When MgCdHfGeO6 in R3 is calculated with PBEsol, the hole effective mass m_h* harmonically averaged over directions is 2.052 m₀. We ran LDA on RuNiCuAl3 in Amm2 and found that its E_form is -0.6 eV per atom. We ran SevenNet-l3i5 (machine-learned potential) on monoclinic In4GaP4As in Cm, #8 (-2% biaxial strain in the (001) plane) and found that its ΔE vs. the undeformed cell is 6.918 meV per atom and its mean biaxial stress (tension positive) is -2.140 GPa. When 1T-palladium ditelluride (-3% biaxial strain in the (0001) plane) is calculated with WC, the DOS within ~0.2 eV of E_F is 0.491 states/eV per atom. We ran vdW-DF-C09 on TiV3O8 in P2/m and found that its total magnetic moment per atom is 0.2 μB/atom. When cubic RuCuAl in F-43m, #216 (-3% biaxial strain in the (111) plane) is calculated with PET-MAD-S 1.6 (machine-learned potential), the lowest zone-center optical phonon frequency (negative if imaginary) is 209.3 cm-1. When B2NP in R3m (+2% biaxial strain in the (0001) plane) is calculated with LDA, the atomic volume is 9 A^3/atom. We ran PBEsol on tetragonal Ca2TiSnO6 in P4/mmm, #123 (at 6 GPa) and found that its average electron effective mass is 0.62 m₀. When orthorhombic WRuIrPt in Pmm2, #25 is calculated with rSCAN, the DOS within ~0.2 eV of E_F is 0.805 states/eV per atom and the Fermi velocity averaged over the Fermi surface is 3.549 10⁵ m/s. We ran BLYP on rhombohedral MgZnGe2O6 in R3, #146 and found that its atomic volume is 11 A^3/atom. When beta-lithium phosphate in Pmn21, #31 is calculated with BLYP, the E_form is -2.4 eV per atom. Experimentally, it has a formation enthalpy of -2096 kJ/mol (powder, 298.15 K, evaluated thermochemical data). When tetragonal BaPbHf2O6 in P4/mmm, #123 (-1.5% biaxial strain in the (001) plane) is calculated with PBEsol, the (001) out-of-plane strain is 0.810 %.